First-principles data

| crystal | symmetry | case | method | remark | result | expt. |
|---|---|---|---|---|---|---|
| B6P3AsSb2 | Pm | - | PBEsol | doubtful | electron effective mass 0.30 electron masses | - |
| Hf2Zr5N7 | No. 166 | - | SevenNet-0 (machine-learned potential) | - | bulk modulus 266 GPa | - |
| Mg6ZnO7 | No. 166 | +1% biaxial strain parallel to (11-20) | PET-OMAD-S+D3(BJ) (machine-learned potential) | - | volume 9.3 Å³ per atom | - |
| CrVO4-type PVO4 | No. 63 | -2.4% axial strain in the [100] direction | PBE | not the ground state | volume 11.1 Å³ per atom | unstrained PVO4 (Cmcm): volume 10.65 Å³/atom (diffraction) |
| MgCoGeO4 | No. 74 | -0.5% biaxial strain parallel to (010) | PBEsol | - | longest distance from O to its first shell of neighbours 2.073 Å; strain normal to the (010) plane 0.460 % | - |
| PbSiC2 | No. 156 | - | PBEsol | - | volume 14.0 Å³ per atom | - |
| Li2TiWF12 | No. 166 | -3% biaxial strain parallel to (0001) | PBE+D3(BJ) | - | strain normal to the (0001) plane 1.777 % | - |
| SnSi5 | No. 156 | cell parameters taken from GeSi5 | PBE | - | mean distance to the nearest neighbour 2.338 Å; mean distance from the Sn site to its 4 nearest neighbours 2.487 Å | - |
| 4H-SiC | - | +1% axial strain in the [0001] direction | PBE | - | electron effective mass 0.35 electron masses | unstrained SiC (4H, P63mc): electron mass 0.36 m_e (300 K) |
| RbFeRhF6 | Imma | - | PBE+U | - | largest spin moment on one atom 3.790 μB | - |
| WTa3S3Se5 | No. 6 | - | PBE+D3(BJ) | - | formation energy -0.88 eV per atom | - |
| SnSi5C6 | No. 6 | -1.5% biaxial strain parallel to (001) | GFN1-xTB (tight binding) | - | electron effective mass 0.42 electron masses | - |
| BaAl2HfO6 | No. 123 | - | MACE-MPA-0 (machine-learned potential) | - | shear modulus (Hill average) 89.82 GPa; Young's modulus (Hill average) 231.0 GPa; elastic constant C11 274.1 GPa; elastic constant C12 174.1 GPa; elastic constant C13 106.6 GPa; elastic constant C33 298.3 GPa | - |
| InGa3TeSe3 | P3m1 | +1.5% biaxial strain in the (0001) plane, other dimensions held | r2SCAN+rVV10 | without LO-TO splitting | highest zone-center phonon 291 cm⁻¹ | - |
| ordered MgSn0.5Ge0.5O3 | No. 146 | at 2 gigapascals | SevenNet-0 (machine-learned potential) | without LO-TO splitting | highest zone-center phonon 638 cm⁻¹ | - |
| MoSeTe | P63mc | at 8 GPa | MS2 | - | hole mass (harmonic mean over directions) 0.919 m_e | - |